Calculated properties

K2NaIrH6 in Fm-3m, +1.6% biaxial strain in the (110) plane, other dimensions held / r²SCAN / calculated band gap 2.8 eV
AgInTe2 in I-42d, -2.4% biaxial strain in (100), no Poisson relaxation / GW (G₀W₀@HSE06) / calculated band gap 1.2 eV; vs experiment: unstrained AgInTe2 (I-42d): band gap 1.03 eV
CdZn5S5Se in P3m1 / HSE06 / calculated band gap 2.4 eV
GaAl2N3 in P-3m1, at 4 GPa / HSE06 / calculated band gap 4.4 eV; vs experiment: GaAl2N3 (alloy, P63mc): band gap 4.87 eV (film, optical transmittance and reflectance)
SrSc2TiO6 in P-3m1, in the unit cell of SrSc2HfO6 / optB88-vdW / calculated band gap 1.7 eV
Al4InNPAs3 in Cm, on the lattice of Al4GaNPAs3 / HSE06 / calculated band gap 1.6 eV
Ag2CdSnSTe3 in Cm, -2% uniaxial strain along [010] / PBEsol (remark: doubtful: the gap is so narrow that the bands may be crossed or inverted) / calculated band gap 0.0 eV
V2Nb2CN3 in P4mm / HSE06 / calculated band gap 0.0 eV
AlSb in F-43m, +1.5% shear strain between [110] and [001] / GW (G₀W₀@r2SCAN) / calculated band gap 1.8 eV; vs experiment: unstrained AlSb (sphalerite, F-43m): band gap 1.58 eV (300 K, indirect)
SrPbFeBiO6 in F-43m, in the unit cell of SrPbFeNbO6 / OFR2 / calculated band gap 0.0 eV
Co3CuAl2 in P4mm, +3% biaxial strain in (001), no Poisson relaxation / PBEsol+SOC / calculated band gap 0.0 eV
CdZn3S3Te in P3m1, at 2 GPa / PBEsol / calculated band gap 0.2 eV
LaNbO4 in I4_1/amd / HSE06 / calculated band gap 5.8 eV; vs experiment: LaNbO4 (monoclinic fergusonite, C2/c): band gap 4.35 eV (powder, UV-vis diffuse reflectance)
KZnAs in P4/nmm / HSE06 / calculated band gap 0.8 eV
ScNi2Al in P4/mmm / HSEsol+SOC / calculated band gap 0.0 eV
BaAlZn2 in Fm-3m / HSE06 / calculated band gap 0.0 eV
Mg3CdS4 in R-3m, in the unit cell of Mg3ZnS4 / optPBE-vdW / calculated band gap 1.9 eV
HfSn3S3Se5 in P3m1 / HSEsol / calculated band gap 1.1 eV
AlB4N3P2 in R3m / r2SCANh / calculated band gap 1.3 eV
WMoSi4 in P4/mmm / SCAN+rVV10 / calculated band gap 0.0 eV
KRbMg3GeP4 in P2 / PBEsol / calculated band gap 0.8 eV
ZrV5 in Cmmm / BLYP / calculated band gap 0.0 eV
InVO4-V / TPSSh / calculated band gap 2.6 eV
V4NiGaC2 in P-6m2 / MS1 / calculated band gap 0.0 eV